First-principles data

MgSc3CrZr3N8 (P2/m) was studied in r²SCAN, where its modulus of rigidity (G) equals 164 GPa and its E equals 395 GPa.
Within r²SCAN, Ba3Lu2In2O9 (R3) is found to have a modulus of rigidity (G) of 56 GPa and an E of 146 GPa.
Within r²SCAN, Ti3Nb2C3N2 (P-3m1) is found to have a modulus of rigidity (G) of 171 GPa and an E of 430 GPa. As measured, Ti3Nb2C3N2 (alloy, Fm-3m) has a Young's modulus of 480 GPa (sound velocity).
Ca$_8$Pd$_7$Ag (Pm$\bar{3}$m) was studied in PBEsol, where its modulus of rigidity (G) equals 24 GPa and its E equals 63 GPa.
Na4GaAlTa2O10 (Cc) was studied in r²SCAN, where its modulus of rigidity (G) equals 61 GPa and its E equals 157 GPa.
Within r²SCAN, BeHfO$_3$ (R$\bar{3}$c) is found to have a modulus of rigidity (G) of 111 GPa and an E of 285 GPa.
Within r²SCAN, SrGe$_2$As$_2$ (P4$_2$mc) is found to have a modulus of rigidity (G) of 28 GPa and an E of 71 GPa.
Within r²SCAN, CoNiAs$_4$ (P2$_1$/c) is found to have a modulus of rigidity (G) of 86 GPa and an E of 211 GPa.
Zn$_{13}$Sb$_{10}$ (C2) was studied in r²SCAN, where its modulus of rigidity (G) equals 34 GPa and its E equals 84 GPa.
Li3Se4 (C2) was studied in r2SCAN+rVV10, where its modulus of rigidity (G) equals 16 GPa and its E equals 41 GPa.
Within r2SCAN+rVV10, Sb$_2$Te$_2$S (R3m) is found to have a modulus of rigidity (G) of 13 GPa and an E of 33 GPa.
Ga$_5$N$_4$ (P3m1) was studied in r²SCAN, where its modulus of rigidity (G) equals 79 GPa and its E equals 204 GPa.
Li$_2$IrH$_3$ (Immm) was studied in PBEsol, where its modulus of rigidity (G) equals 49 GPa and its E equals 122 GPa.
Ti$_2$Fe$_4$GaAs (P4/mmm) was studied in r²SCAN, where its modulus of rigidity (G) equals 140 GPa and its E equals 348 GPa.
Li$_4$ThTe$_4$ (P$\bar{3}$m1) was studied in r2SCAN+D4, where its modulus of rigidity (G) equals 7 GPa and its E equals 19 GPa.
Within r²SCAN, Heusler LiNi$_2$Sn is found to have a modulus of rigidity (G) of 31 GPa and an E of 86 GPa.
Within r²SCAN, Li$_3$Pd$_4$Be$_{16}$Al (R3m) is found to have a modulus of rigidity (G) of 111 GPa and an E of 257 GPa.
Within r2SCAN+rVV10, TlTaW$_2$Se$_6$ (P$\bar{6}$2m) is found to have a modulus of rigidity (G) of 28 GPa and an E of 70 GPa.
Within r²SCAN, FeNi$_8$ (C2/m) is found to have a modulus of rigidity (G) of 106 GPa and an E of 273 GPa.
Within r2SCAN+U, Li$_4$MoO$_5$ (C2/c) is found to have a modulus of rigidity (G) of 75 GPa and an E of 179 GPa.
CoRuSi$_2$ (P2$_1$) was studied in r²SCAN, where its modulus of rigidity (G) equals 121 GPa and its E equals 306 GPa.
Within r²SCAN, ZnB2O4 (I-4) is found to have a modulus of rigidity (G) of 111 GPa and an E of 282 GPa.
TeSe$_2$ (P$\bar{3}$) was studied in r2SCAN+rVV10, where its modulus of rigidity (G) equals 17 GPa and its E equals 41 GPa.
NaTaS$_2$ (P$\bar{6}$m2) was studied in r²SCAN, where its modulus of rigidity (G) equals 51 GPa and its E equals 129 GPa.